First-principles data

1. RhNiMg4 (#65), -3% isotropic strain within the (010) plane: HSE06 computed band gap 0.00 eV
2. lithium platinate (#12), at 15 GPa: HSEsol computed band gap 3.90 eV [expt.: Li2PtO3 (C2/m) at ambient pressure: band gap = 2.3 eV (UV-visible reflectance)]
3. Li2K2SeS (#74): HSE06@PBE computed band gap 3.88 eV
4. ordered NaBr0.5Cl0.5 (#123), m/n superlattice, m = 1, n = 1: SCAN0 computed band gap 7.03 eV
5. PdFe2Nb2Ti (#107): HSEsol computed band gap 0.00 eV
6. Mn2C (I4/mcm): LDA computed band gap 0.00 eV
7. lanthanum disulfide (#12): HSE12 computed band gap 3.05 eV
8. kesterite-type CZGS, -1.5% isotropic strain within the (110) plane: HSE06 computed band gap 2.06 eV [expt.: unstrained Cu2ZnGeS4 (I-4): band gap = 2.11 eV (10 K, optical transmission)]
9. Ga6InP5As2 (#160), -2.25% [11-20] uniaxial strain, lateral dimensions fixed: r²SCAN+rVV10 computed band gap 0.75 eV
10. SnGeSeTe (#160), -1.5% isotropic strain within the (0001) plane: HSE06 computed band gap 0.41 eV
11. Lu2H2ClI3 (#156): DD-PBE0 computed band gap 4.51 eV
12. silver aluminum diselenide (#194): DSH computed band gap 2.06 eV [expt.: AgAlSe2 (I-42d): band gap = 2.55 eV]